Task: estimate the r²SCAN result for Ba₂P₆O₁₇ (P2₁/c, #14).
Answer: computed least direct gap 6.07 eV

Q: What does HSE06 give for β-MoAg₂O₄?
A: The computed least direct gap is 3.60 eV and the computed band gap with spin-orbit coupling is 3.52 eV.
Measurements on it find an optical gap of 3.38 eV (the highest of five samples, the lowest being 3.30 eV, at an unstated temperature, by diffuse reflectance, on a powder).

Task: estimate the HSE06 result for C₉H₂₄Al₂N₂ (P2/c, #13).
Answer: computed least direct gap 6.30 eV and computed band gap with spin-orbit coupling 6.29 eV

Task: estimate the HSE06 result for GaYBa₂O₅ (P2₁/c, #14).
Answer: computed least direct gap 5.20 eV and computed band gap with spin-orbit coupling 5.19 eV

Q: What does r²SCAN give for ZnTeO₃ (Pnma, #62)?
A: The computed least direct gap is 3.53 eV and the computed band gap with spin-orbit coupling is 3.41 eV.

Task: estimate the HSE06 result for Mo₃FeLiRb₂O₁₂ (Pnma, #62).
Answer: computed least direct gap 4.00 eV

Task: estimate the HSE06 result for C₁₂H₁₀N₂S₂Sn (P1̄, #2).
Answer: computed least direct gap 2.81 eV, computed band gap with spin-orbit coupling 2.74 eV and computed least direct gap with spin-orbit coupling 2.81 eV

Q: What does r²SCAN+rVV10 give for ZrPoO (P4/nmm, #129)?
A: The computed least direct gap is 0.93 eV and the computed band gap with spin-orbit coupling is 0.00 eV.

Task: estimate the HSE06 result for Na3Fe2(PO4)3 (C2/c).
Answer: computed least direct gap 3.96 eV

Task: estimate the HSE06 result for MnGe₂F₆ (C2/c, #15).
Answer: computed least direct gap 5.14 eV

Task: estimate the HSE06 result for CrTlNa₂Cl₈ (P2/m, #10).
Answer: computed least direct gap 2.68 eV and computed band gap with spin-orbit coupling 2.44 eV

Task: estimate the HSE06 result for Cs2PdBr4Cl2 (I4/mmm).
Answer: computed least direct gap 1.55 eV and computed band gap with spin-orbit coupling 1.34 eV

Q: What does HSE06 give for VUSrO₆ (P312, #149)?
A: The computed least direct gap is 2.58 eV and the computed band gap with spin-orbit coupling is 2.49 eV.

Task: estimate the HSE06 result for CdCeBa₂S₅ (Cmc2₁, #36).
Answer: computed least direct gap 2.19 eV, computed band gap with spin-orbit coupling 1.81 eV and computed least direct gap with spin-orbit coupling 2.03 eV

Q: What does HSE06 give for NiLa₂O₄ (I4/mmm, #139)?
A: The computed least direct gap is 3.13 eV.

Q: What does HSE06 give for Rb₂SiOS₂ (C2/m, #12)?
A: The computed least direct gap is 4.63 eV and the computed band gap with spin-orbit coupling is 4.58 eV.

Task: estimate the HSE06 result for MgNbOsAl (F-43m).
Answer: computed least direct gap 1.52 eV, computed band gap with spin-orbit coupling 0.71 eV and computed least direct gap with spin-orbit coupling 1.46 eV

Task: estimate the r²SCAN result for Na3Tl(TeO3)2 (P-3).
Answer: computed least direct gap 3.11 eV and computed band gap with spin-orbit coupling 2.91 eV

Q: What does HSE06 give for La₆Ge₃S₁₄ (P3, #143)?
A: The computed least direct gap is 2.20 eV and the computed band gap with spin-orbit coupling is 1.92 eV.

Task: estimate the HSE06 result for MnCo₂O₆ (P1̄, #2).
Answer: computed least direct gap 2.42 eV

Q: What does HSE06 give for CuLi₂AsO₄ (Pmn2₁, #31)?
A: The computed least direct gap is 2.82 eV and the computed band gap with spin-orbit coupling is 2.49 eV.

Q: What does HSE06 give for AgLa₅Te₈ (I4̄, #82)?
A: The computed least direct gap is 1.59 eV, the computed band gap with spin-orbit coupling is 1.29 eV and the computed least direct gap with spin-orbit coupling is 1.29 eV.

Task: estimate the HSE06 result for CrPdCs₂S₄ (Fddd, #70).
Answer: computed least direct gap 1.16 eV and computed band gap with spin-orbit coupling 1.09 eV

Q: What does r²SCAN give for ScCm(BO₃)₂ (R3̄, #148)?
A: The computed least direct gap is 4.39 eV.